r²SCAN+rVV10 gives monoclinic Ga₂S₃ (Cc, #9) a net spin moment of 0.00 μB per atom. DFT (r2SCAN) predicts that F₄GaK (P4/mmm, #123) has an E_form of -2.98 eV atom⁻¹. hybrid DFT (HSE06) predicts that MgSc2S4 (Fd-3m) has a calculated minimum direct band gap of 2.61 eV. Measurements on MgSc2S4 (Fd-3m) find a band gap of 3.0 eV (powder, 300 K, optical). DFT (r2SCAN) gives Si: the Si(001) surface with 4 N and 2 H added, structure c7678a an energy relative to the starting structure of -6.11 eV. r²SCAN+rVV10 predicts that GeTeZr(001) (P4/nmm, #129) has a surface energy γ of 0.24 J m⁻². HSE06+D3 predicts that AlAsO₃ (R3̄, #148) has an average volume per atom of 12.0 Å³/atom. DFT (r2SCAN) gives O₃Rb₂Zr (Cmcm, #63) an average volume per atom of 21.2 Å³/atom. DFT (r2SCAN) gives BBa₂O₅Sc (Ima2, #46) an average volume per atom of 14.0 Å³/atom. Our DFT code (PBEsol) predicts that the junction in Si obtained by diffusing As from a 30 nm surface layer at 1×10²¹ cm⁻³ into a substrate with 1×10¹⁸ cm⁻³ B for 0.0086 s at 1250 °C with 3 times as many interstitials has a drive-in of 4.14 nm, a sheet resistivity of 176 Ω/sq, a dopant profile abruptness at the junction of 0.562 nm/decade and an active surface dopant concentration Ns of 26.6 10¹⁹ cm⁻³. DFT (r2SCAN) gives Al₂Ir₅Zr(100) (P4/mmm, #123) a surface energy γ of 2.77 J m⁻². DFT-PBE predicts that LaRuSi (P4/nmm, #129) has a calculated density of 6.85 g cm⁻³, an energy relative to competing phases of -42 meV/atom, an E_coh per atom of 5.97 eV atom⁻¹ and a DOS at EF of 0.76 per eV per atom. DFT (r2SCAN) gives Ge₂Nb (P6₂22, #180) an E_form of -0.33 eV atom⁻¹. In experiments on it, the formation enthalpy is -87.1 kJ/mol (hexagonal, 298 K, derived from disproportionation temperature and thermodynamic data). r²SCAN+rVV10 predicts that KSScSe(011̄2) (P3m1, #156) has an ionisation potential from a semi-local functional of 4.42 eV and a semilocal EA of 2.58 eV. r²SCAN+rVV10 gives P₉Se₇Zr₈ (P4mm, #99) a bulk modulus of 108 GPa. DFT (r2SCAN) gives HgKNaO₂ (P4/nmm, #129) a calculated density of 4.64 g cm⁻³, an energy relative to competing phases of 20 meV/atom and an E_coh per atom of 2.80 eV atom⁻¹. r²SCAN+rVV10 predicts that C₈Cs₅ (R3̄m, #166) has an E_form of -0.04 eV atom⁻¹. DFT (r2SCAN) gives InNi₄Y (F4̄3m, #216) an average volume per atom of 14.2 Å³/atom. HSE (33% exact exchange) defect energies in mass action gives SnS, doped with 10^18.5 cm⁻³ Na, grown at 280 °C with anion share 1 a log10 of the free hole concentration p in cm⁻³ of 18.51 and a dopant chemical potential relative to saturation of -0.0905 eV. r²SCAN+rVV10 gives AcS(101̄0) (P6₃/mmc, #194) a surface energy γ of 0.94 J m⁻². r²SCAN+rVV10 gives Cl₃CuHg (C2/c, #15) an E_form of -0.74 eV atom⁻¹. VASP (PBEsol with hybrid band edges) predicts that WS2, doped with 10^19.2 cm⁻³ Nb, grown at 700 °C with anion share 0.7 (remark: in holes, at the solubility limit) has a log10 of the doping limit in cm⁻³ of 19.49. DFT (r2SCAN) gives C₂CoLiO₆ (R3̄, #148) a Wulff area ratio A_{hkl}/A_total for the dominant form of 44 %, a Wulff shape flatness of 1.87, an elongation of the equilibrium crystal shape of 1 and a 5 nm particle formation energy of -1.514 eV atom⁻¹. DFT (r2SCAN) gives BaRu2Al9 (P6/mmm) an E_form of -0.47 eV atom⁻¹. DFT-PBE predicts that the H-terminated Si–Si(O)(O) dimer under −0.5% strain has a strain and steric energy of 0.94 eV per dimer and an IE of 4.47 eV. r²SCAN+rVV10 predicts that Bi₂S₅Sr₂ (P3̄m1, #164) has an average volume per atom of 26.6 Å³/atom. r²SCAN+rVV10 gives Ca₄Pt₇Si₃Y₆ (Amm2, #38) an E_form of -1.04 eV atom⁻¹. DFT (r2SCAN) gives AgLi₅O₃ (P2₁/m, #11) an average volume per atom of 9.7 Å³/atom. r²SCAN+rVV10 gives rocksalt SY(100) (Fm3̄m, #225) a surface energy γ of 0.82 J m⁻². DFT (r2SCAN) predicts that GaNdZn (P6₃mc, #186) (remark: 4f moments left out) has a net spin moment of 0.00 μB per atom. Our DFT code (LDA) gives Ir/Si(110) a Schottky barrier height for electrons of 0.795 eV, a work of separation of 6.91 J m⁻² and a slope parameter S of 0.097. In experiments on Ir on Si, the Schottky barrier for electrons is 0.77 eV (300 K, n-type; average where reported values spread). r²SCAN+rVV10 gives ullmannite-type PdSSb a calculated density of 7.20 g cm⁻³, an energy relative to competing phases of -57 meV/atom, an E_coh per atom of 3.90 eV atom⁻¹ and a DOS at EF of 0.35 per eV per atom. r²SCAN+rVV10 gives CsIrPtSb₂ (I4̄m2, #119) a calculated density of 9.32 g cm⁻³, an energy relative to competing phases of 75 meV/atom, an E_coh per atom of 4.41 eV atom⁻¹ and a DOS at EF of 0.62 per eV per atom.